DFT results

## GaF (#129)
r²SCAN+U results
V/N: 16 Å³/atom

## LiMgCr6GaC3 (P312)
r2SCAN results
V/N: 13 Å³/atom

## MgSe (#217)
r²SCAN+rVV10 results
V/N: 33 Å³/atom

## NiFe$_{2}$O$_{4}$ (#12)
r²SCAN+U results
V/N: 10 Å³/atom

## LaRuF$_{7}$ (#14)
r²SCAN+rVV10 results
V/N: 14 Å³/atom

## CrTiMoO6 (Cmmm)
r²SCAN+U results
V/N: 11 Å³/atom

## MnFe$_{3}$In$_{3}$GaO$_{12}$ (#15)
r²SCAN+U results
V/N: 11 Å³/atom

## ThNi2Ir3 (P6/mmm)
r2SCAN results
V/N: 16 Å³/atom

## CdAs2 (I4122)
r²SCAN+rVV10 results
V/N: 25 Å³/atom

## Be$_{2}$Si (#225)
r2SCAN results
V/N: 12 Å³/atom

## BeMn$_{3}$O$_{4}$ (#121)
HSE06 results
V/N: 11 Å³/atom

## Ca$_{3}$N$_{2}$ (#166)
r2SCAN results
V/N: 22 Å³/atom

## LaTiVO$_{6}$ (#2)
r2SCAN results
V/N: 14 Å³/atom

## Ta$_{2}$MoN (#129)
r2SCAN results
V/N: 14 Å³/atom

## Ta2RuAu (Pmmm), no spin
r2SCAN results
V/N: 17 Å³/atom

## RuSe$_{2}$ (#58)
r²SCAN+rVV10 results
V/N: 18 Å³/atom
measured: RuSe2 (Pa-3): volume 17.41 Å³/atom (diffraction)

## Mn$_{2}$Co$_{3}$Ir (#12), no spin
r2SCAN results
V/N: 11 Å³/atom

## Zn$_{2}$Al$_{2}$PN$_{5}$ (#59)
r²SCAN+rVV10 results
V/N: 10 Å³/atom

## SnS (#198)
r²SCAN+rVV10 results
V/N: 27 Å³/atom
measured: SnS (Pnma): volume 24.19 Å³/atom (diffraction)

## Sr$_{2}$SnC$_{3}$ (#11)
r²SCAN+rVV10 results
V/N: 23 Å³/atom

## Mg$_{2}$Si$_{3}$(BF$_{4}$)$_{4}$F$_{12}$ (#143)
r2SCAN results
V/N: 14 Å³/atom

## Co$_{3}$Pd$_{3}$C (#157)
r2SCAN results
V/N: 12 Å³/atom

## HfAl$_{3}$Si (#63)
r2SCAN results
V/N: 17 Å³/atom

## ScTi$_{3}$N$_{5}$ (#63)
r2SCAN results
V/N: 10 Å³/atom

## Mo$_{2}$CoAs$_{3}$ (#62)
r²SCAN+rVV10 results
V/N: 15 Å³/atom

## Sr$_{4}$Ru$_{2}$MoO$_{12}$ (#148)
r2SCAN results
V/N: 13 Å³/atom

## Ge$_{2}$O(BO$_{3}$)$_{2}$ (#8)
r2SCAN results
V/N: 16 Å³/atom

## Ni7O8 (Fm-3m)
r²SCAN+U results
V/N: 10 Å³/atom

## β-GaSe (P63/mmc)
r²SCAN+rVV10 results
V/N: 25 Å³/atom
measured: volume 24.13 Å³/atom (diffraction)

## Ba$_{2}$SrWO$_{6}$ (#225)
r2SCAN results
V/N: 16 Å³/atom

## LiAgF$_{4}$ (#57)
r2SCAN results
V/N: 12 Å³/atom

## NaV$_{3}$O$_{6}$ (#174)
r2SCAN results
V/N: 10 Å³/atom